With r²SCAN+U, we obtain for alpha-copper pyroarsenate an atomic volume of 13 A^3/atom. In the lab, Cu2As2O7 (C2/c) shows a volume of 12.40 Å³/atom (293 K, diffraction).